the BiCsF6(11-20) surface (space group R-3, #148) (4.0 Å film) was studied in HSE06@PBE, where its electron affinity equals 5.60 eV. Within PBE, the (11-20) surface of In2PAs (space group P3m1) (4.3 Å film) is found to have an electron affinity of 3.52 eV. Within HSE06, the ordered Sn0.5Ge0.5O2(110) surface (space group I41md, #109) (4.7 Å film) is found to have an electron affinity of 5.89 eV. The (100) surface of K4IrO4 (space group I4/m) (15.6 Å film) was studied in PW91, where its electron affinity equals 0.87 eV. Within PBE, the LuNaO2(001) surface (space group I41/amd, #141) (5.0 Å film) is found to have an electron affinity of 1.72 eV. Within rSCAN, a two-dimensional structure of WSSe (space group R3m, #160) (2 layers) (remark: doubtful) is found to have an electron affinity of 4.70 eV. The (100) surface of orthorhombic MgSiN2 (space group Pna21) (7.9 Å film) was studied in AM05, where its electron affinity equals 2.30 eV. the HfSiC2(11-20) surface (space group P63mc, #186) (6.6 Å film) was studied in LDA, where its electron affinity equals 2.91 eV. The (11-20) surface of HgCd2S2Se (space group P3m1) (8.4 Å film) was studied in rSCAN, where its electron affinity equals 4.45 eV. A film with its surfaces parallel to the (0001) planes of Si3N4 (about 7 Å thick, with Sb for the outermost N) was studied in LDA, where its electron affinity equals 3.92 eV. Within PBE, a two-dimensional structure of GeBi2Te4 (space group R-3m, #166) (1 layer) is found to have an electron affinity of 4.17 eV. A two-dimensional structure of ε-InSe (1 layer) was studied in LDA, where its electron affinity equals 4.77 eV. Measurements on InSe (layered, R3m) find an electron affinity of 4.45 eV (few layers). The (11-20) surface of MgZn3S4 (space group P3m1) (9.6 Å film) was studied in RPBE, where its electron affinity equals 2.85 eV. the elpasolite CrKRb2F6(110) surface (9.5 Å film) was studied in PBE, where its electron affinity equals 2.27 eV. Within HSE06, the Ga2SbBi(110) surface (space group I-42d, #122) (6.7 Å film) is found to have an electron affinity of 4.23 eV. Within HSE06, the ScKBr4(010) surface (space group Cmmm, #65) (5.3 Å film) is found to have an electron affinity of 3.33 eV. A two-dimensional structure of HfSSe (space group P3m1, #156) (2 layers) was studied in PBE+D3(BJ), where its electron affinity equals 5.04 eV. the R8 Ge(10-10) surface (space group R-3, #148) (3.6 Å film, hydrogen-capped) was studied in r2SCAN, where its electron affinity equals 3.12 eV. the AsSbSTe2(010) surface (space group C2/m, #12) (8.1 Å film) was studied in PBE, where its electron affinity equals 3.89 eV. Within PBE+D3(BJ), a two-dimensional structure of SnP2S6 (space group R3, #146) (2 layers) is found to have an electron affinity of 4.94 eV. Within HSE06, a two-dimensional structure of Sb2Te3 (space group R-3m, #166) (2 layers) is found to have an electron affinity of 4.23 eV. Within HSE06@PBE, the C(10-11) surface (space group R-3, #148) (3.9 Å film, hydrogen-capped) is found to have an electron affinity of 0.83 eV. the SnSrO2(010) surface (space group P21/m, #11) (6.6 Å film) was studied in PBEsol, where its electron affinity equals 1.85 eV. Within HSE06@PBE, the (001) surface of ferruccite (NaBF4) (space group Cmcm) (10.4 Å film) is found to have an electron affinity of 1.06 eV.